Calculated properties

Calculations on a two-dimensional crystal of ordered AlSe0.5S0.5 with r2SCAN+D3(BJ) yield an E_f of -0.88 eV per atom.
With PBE0@PBE, we obtain for SrPbO3 (space group Imma) a calculated minimum direct band gap of 1.554 eV. Experimentally, SrPbO3 (Pnma) has a band gap of 1.76 eV (optical).
With PBE, we obtain for Cd4SSeTe2 (space group Pm) (at 1 GPa) an a of 6.256 Å, a b-axis length of 4.450 Å, a c-axis lattice parameter of 8.928 Å, a mass density of 5.452 g/cm^3, a ⟨dNN⟩ of 2.654 Å and a shortest Cd nearest-neighbour distance of 2.559 Å.
With GFN1-xTB (tight binding), we obtain for Mo2S3 (space group P21/m) (-2.4% biaxial strain in the (100) plane) (remark: doubtful: it relaxed to a cell whose proportions differ from the given one's by over 8%) an average volume per atom of 18.2 Å³ per atom. Experiment gives unstrained Mo2S3 (P21/m) a volume of 16.48 Å³/atom (diffraction).
With PET-MAD-S 1.6+D3(BJ) (machine-learned potential), we obtain for HfSnO4 (space group Cmmm) an average volume per atom of 12.2 Å³ per atom.
With PBE, we obtain for B2 CoFe (space group Pm-3m) (at 12 GPa) a density of electronic states g(E) within roughly 0.2 eV on either side of the Fermi level of 0.676 states/eV per atom, a spin polarization near EF of -59.45 % and a maximum local spin moment of 2.779 Bohr magnetons. In the lab, Fe0.5Co0.5 (B2, Pm-3m) at ambient pressure shows an ordered moment of 3 μB (for Fe, ordered alloy, approximate value, polarised neutron diffraction).
Calculations on NbWV2O8 (space group P2/m) (-0.75% uniaxial strain along [100]) with PBE yield a density of electronic states g(E) within roughly 0.4 eV on either side of the Fermi level of 0.498 states/eV per atom, a spin polarization near EF of 69.49 %, a maximum local spin moment of 1.632 Bohr magnetons, a strain-induced change in total energy of 0.318 meV per atom and a uniaxial tensile stress (negative in compression) of -1.103 GPa.
With GW (G0W0 from PBE), we obtain for Li2NbVF6 (space group R3) (+3.38% shear strain between [0001] and [11-20]) (remark: doubtful) a calculated minimum direct band gap of 0.785 eV.
Calculations on ScN (space group P63mc) (on the lattice of InN) with PBE yield a lowest zone-center optical phonon frequency (negative if imaginary) of 169.3 cm^-1.
With PBEsol, we obtain for Hf2S3O (space group P21) (-2.4% biaxial strain in the (100) plane) a calculated bandgap of 1.21 eV.
Calculations on Al2ZnO4 spinel with MACE-MPA-0 (machine-learned potential) yield an E_f of -2.78 eV per atom. Measurements on it find a formation enthalpy of -493.6 kcal/mol (gahnite, 298 K).
Calculations on CuZnO2 (space group P3m1) with SevenNet-l3i5 (machine-learned potential) yield an average volume per atom of 12.1 Å³ per atom.
With PBE, we obtain for In2O3 (space group Pbcn) an average volume per atom of 12.9 Å³ per atom. As measured, In2O3 (R-3c) has a volume of 12.61 Å³/atom (diffraction).
With PBE, we obtain for Sr2CdP2 (space group Ibam) (on the lattice of Sr2ZnP2) a ⟨dNN⟩ of 2.758 Å and a mean distance between the cadmium site and the 4 closest atoms of 2.616 Å.
With PBEsol, we obtain for RuAg (space group P4/mmm) (on the lattice of RuIr) a ⟨dNN⟩ of 2.682 Å and a mean distance between the silver site and the 12 closest atoms of 2.685 Å.
With PBE0+D3(BJ), we obtain for Al7PAs6 (space group R3m) (on the lattice of Ga7PAs6) a calculated bandgap of 2.78 eV.